1. Au6CuAl2 [C2/m, no. 12]: EAM (force field) volume per atom 16.7 Å³/atom
2. CSi4 [Imm2, no. 44]: DFT (r2SCAN) volume per atom 15.6 Å³/atom
3. In2GaTeSe2 [Cm, no. 8], -2% uniaxial strain along [100]: HSE06+D3 volume per atom 30.2 Å³/atom
4. Mn3Zn11 [Immm, no. 71], -1% biaxial strain in the (001) plane: DFT-PBEsol volume per atom 13.7 Å³/atom
5. double perovskite Sr2CaIrO6: DFT (r2SCAN) (remark: not the ground state) volume per atom 13.8 Å³/atom
6. C10H10Au2Cl2N2Se2 [P-1, no. 2]: rVV10 volume per atom 13.6 Å³/atom
7. CdHg4SeTe4 [Imm2, no. 44], -2% biaxial strain in the (001) plane: hybrid DFT (HSE06) volume per atom 33.5 Å³/atom
8. WRu4 [I4/m]: DFT (LDA) volume per atom 13.6 Å³/atom
9. CeNi2P2 [I4/mmm, no. 139]: PET-OMat-S (machine-learned potential) volume per atom 14.6 Å³/atom
10. In3BN3Sb [P3m1, no. 156]: r²SCAN+rVV10 volume per atom 16.5 Å³/atom
11. PbZrSn2O7 [P21/m, no. 11]: MACE-MPA-0 (machine-learned potential) volume per atom 14.9 Å³/atom
12. Cs2AgLaCl6 [Fm-3m]: DFT-PBEsol volume per atom 31.6 Å³/atom
13. gallium selenide [F-43m, no. 216]: DFT (r2SCAN) volume per atom 28.4 Å³/atom [expt.: GaSe (P63/mmc): volume = 24.24 Å³/atom (diffraction)]
14. RuRh8 [I4/mmm, no. 139]: PET-OMAD-S (machine-learned potential) volume per atom 13.5 Å³/atom
15. Zr5N4 [R-3m, no. 166]: DFT (r2SCAN) volume per atom 13.4 Å³/atom
16. Na2Li2CaBi2 [R-3m, no. 166]: vdW-DF-C09 volume per atom 26.2 Å³/atom
17. rock salt zinc sulfide, -2.4% biaxial strain in the (001) plane: PET-OMat-S (machine-learned potential) volume per atom 16.2 Å³/atom [expt.: unstrained ZnS (4-layer polytype, P63mc): volume = 19.81 Å³/atom (diffraction)]
18. LiAgGe2 [P-6m2, no. 187]: WC volume per atom 31.6 Å³/atom
19. Hg3Zn2Te5 [R3m, no. 160]: GAM volume per atom 36.2 Å³/atom
20. CuAu-ordered Ga2PAs [P-4m2], +1% biaxial strain in the (001) plane: DFT-PBEsol volume per atom 21.6 Å³/atom
21. C23H6F10O2S2 [P-1, no. 2]: rVV10 volume per atom 11.3 Å³/atom [expt.: volume = 12.06 Å³/atom (293 K, diffraction)]
22. LiMg2AlSe4 [I-4, no. 82]: DFT-PBEsol volume per atom 24.4 Å³/atom
23. Cd3SnTe3S [Cm, no. 8]: PET-OMAD-S (machine-learned potential) volume per atom 29.2 Å³/atom
24. MgAl2GeO6 [R-3, no. 148]: DFT (r2SCAN) volume per atom 9.9 Å³/atom
25. Al3Sc2In2N7 [I4/mmm], +1.5% biaxial strain in the (001) plane: PET-OMAD-S (machine-learned potential) volume per atom 10.7 Å³/atom
26. Sr2CuN2O8 [C2/m, no. 12]: DFT (r2SCAN) volume per atom 12.9 Å³/atom
27. Fe4Pd4Ni [I4/mmm]: MACE-MPA-0 (machine-learned potential) volume per atom 13.7 Å³/atom
28. In4NAs3 [P3m1, no. 156], +3% uniaxial strain along [0001]: SevenNet-l3i5 (machine-learned potential) volume per atom 26.1 Å³/atom
29. Ti7W5 [Cmmm, no. 65], +3% biaxial strain in the (001) plane: EAM (force field) volume per atom 17.3 Å³/atom
30. AgNaVF6 [F-43m, no. 216]: DFT (r2SCAN) volume per atom 16.4 Å³/atom
31. silica [I41/amd, no. 141], started as I41/amd: non-SCC DFTB (tight binding) volume per atom 19.0 Å³/atom [expt.: SiO2 (P3221): volume = 12.56 Å³/atom (diffraction)]
32. MgTa3Fe8 [R3m, no. 160]: MACE-MPA-0 (machine-learned potential) volume per atom 13.3 Å³/atom